{"compound": "SbS2F6", "space_group": "P-1", "method": "DFT-HSE06", "theoretical minimum direct band gap [eV]": 3.25}
{"compound": "Cr2SnBi4", "space_group": "P-3m1", "method": "r2SCAN+rVV10", "D_calc [g cm⁻³]": 9.05, "energy relative to competing phases [meV per atom]": 61, "E_coh [eV per atom]": 2.96, "density of states at the Fermi level [per eV per atom]": 0.34}
{"compound": "Fe2ScVO6", "space_group": "#146", "method": "r2SCAN+U", "shear modulus G [GPa]": 83, "elastic modulus (E) [GPa]": 220}
{"compound": "Fe3Co2Si2", "space_group": "P-4m2", "method": "DFT-r2SCAN", "net magnetization [μB/atom]": 1.15}
{"compound": "Sc5CoSn3", "space_group": "#193", "method": "DFT-r2SCAN", "formation energy per atom [eV per atom]": -0.63}
{"compound": "MnAlZrO5", "space_group": "#9", "method": "r2SCAN+U", "remark": "the magnetic order is undecided", "net magnetization [μB/atom]": 0.50}
{"compound": "Cs2SrCdI6", "space_group": "#87", "method": "r2SCAN+rVV10", "net magnetization [μB/atom]": 0.00}
{"compound": "cinnabar-type HgSe", "experimental value": "HgSe (F-43m): volume = 28.15 Å³/atom (diffraction)", "method": "r2SCAN+rVV10", "cell volume per atom [Å³ per atom]": 26.1}
{"compound": "BaCuO2", "space_group": "#5", "method": "r2SCAN+U", "max. atomic moment [μB]": 0.55, "saturation magnetic polarisation Js [T]": 0.00, "energy change from FM to the most stable non-FM ordering [meV per magnetic atom]": -63.8}
{"compound": "MgHfZn2", "space_group": "Cmcm", "method": "DFT-r2SCAN", "formation energy per atom [eV per atom]": -0.14}
{"compound": "BaAg3GaSe4", "space_group": "#23", "method": "DFT-r2SCAN", "D_calc [g cm⁻³]": 6.42, "E_coh [eV per atom]": 3.45, "density of states at the Fermi level [per eV per atom]": 0.008}
{"compound": "CrB2", "space_group": "#194", "experimental value": "CrB2 (P6/mmm): bulk modulus = 240.2 GPa (single crystal, 300 K, rectangular parallelepiped resonance)", "method": "DFT-r2SCAN", "bulk modulus K [GPa]": 278}
{"compound": "Sr3La2As4", "space_group": "#62", "system": "NSP calculation", "method": "DFT-r2SCAN", "cell volume per atom [Å³ per atom]": 29.7}
{"compound": "RbKAuBi", "space_group": "#62", "method": "DFT-HSE06", "theoretical minimum direct band gap [eV]": 1.56, "theoretical energy gap including spin-orbit interaction [eV]": 1.32}
{"compound": "Sr2AlRu2VO10", "space_group": "#5", "method": "DFT-r2SCAN", "degree of spin polarisation of a current flowing in the best direction [%]": 0.00, "maximum altermagnetic splitting ΔE_max [eV]": 0.00, "average altermagnetic spin splitting [eV]": 0.000, "altermagnetic (AM) stabilisation energy ΔE = min(E_non-AM) − min(EAM) [meV per magnetic atom]": -1.2}
{"compound": "ReFe", "space_group": "P4/nmm", "method": "DFT-r2SCAN", "D_calc [g cm⁻³]": 15.09, "energy relative to competing phases [meV per atom]": 55, "E_coh [eV per atom]": 6.05, "density of states at the Fermi level [per eV per atom]": 0.60}